Task: estimate the SevenNet-l3i5 (machine-learned potential) result for Ru2GeSi in Fm-3m (remark: without LO-TO splitting).
Answer: ω_max(Γ) 243 cm-1

Q: What does DFT-r2SCAN give for TaWC2 in Pmm2 (+2% biaxial strain parallel to (001), zero out-of-plane strain)?
A: The mean nearest-neighbour distance is 2.246 Å, the shortest C–neighbor distance in the first coordination shell is 2.218 Å and the longest C–neighbour distance in the first coordination sphere is 2.296 Å.

Q: What does TPSS give for TiSiN2O in Cc?
A: The calculated minimum direct energy gap is 2.666 eV.

Q: What does LAK give for Sc5In2GaN8 in Cm (+0.75% uniaxial strain along [100])?
A: The direction-averaged hole mass m_h (harmonic mean) is 0.788 m0.

Task: estimate the RPBE result for anatase-type ZrO2 in I41/amd (remark: doubtful: it includes the strain energy of another functional's geometry).
Answer: E − E(P42/nmc) -81.00 meV atom⁻¹

Task: estimate the revPBE result for CdRh2O4 in Fd-3m (lattice parameters set to ZnRh2O4 values).
Answer: m_e* 0.52 m0

Task: estimate the revPBE result for spinel MgRh2O4.
Answer: m_e* 0.62 m0

Task: estimate the HSE06@PBE result for a nanosheet of Si2AsP (strained -1% along both in-plane axes).
Answer: calculated band gap 2.47 eV

Q: What does DFT-r2SCAN give for GaAl2N3 in Cm (Cm order with 44% unlike pairs)?
A: The calculated band gap is 3.88 eV.
In the lab, GaAl2N3 (alloy, P63mc) shows a band gap of 4.87 eV (film, optical transmittance and reflectance).

Task: estimate the RPBE+D3 result for zinc-blende InSb in F-43m.
Answer: V/N 35.6 A^3/atom
When it is measured, the volume is 33.98 Å³/atom (diffraction).

Task: estimate the DFT-PBEsol result for Si3GeN4SeO in P1 ((100) in-plane biaxial strain of +0.75%) (remark: doubtful).
Answer: direction-averaged hole mass m_h (harmonic mean) 1.621 m0

Task: estimate the DFT-PBE result for SnGe in Imm2 (+2% biaxial strain parallel to (010), zero out-of-plane strain) (remark: doubtful).
Answer: average DOS within approximately ±0.2 eV of the Fermi level 0.156 states/eV per atom

Q: What does DFT-PBEsol give for a nanosheet of NbWTe4 (+3% in-plane uniaxial strain perpendicular to the shortest lattice vector, other dimensions fixed)?
A: The average DOS within approximately ±0.2 eV of the Fermi level is 0.709 states/eV per atom, the energy relative to the unstrained structure is 7.640 meV atom⁻¹ and the uniaxial stress as force per unit width (positive for tension) is 2.346 N/m.

Task: estimate the PET-OMat-S (machine-learned potential) result for cubic perovskite SrSnO3 (at 7.5 GPa).
Answer: V/N 13.3 A^3/atom
Experimentally, SrSnO3 (Pnma) at ambient pressure has a volume of 13.07 Å³/atom (diffraction).

Task: estimate the SevenNet-0 (machine-learned potential) result for GeSi3 in Imm2 (+0.5% biaxial strain in the (010) plane) (remark: without LO-TO splitting).
Answer: ω_max(Γ) 390 cm-1
As measured, Si0.75Ge0.25 (diamond-type random alloy, Fd-3m) has a highest zone-centre phonon of 502 cm⁻¹ (film, 300 K, Raman scattering).

Task: estimate the PBE+U result for LiSr2Co3O6 in Fmmm.
Answer: formation energy from the elements -1.98 eV/atom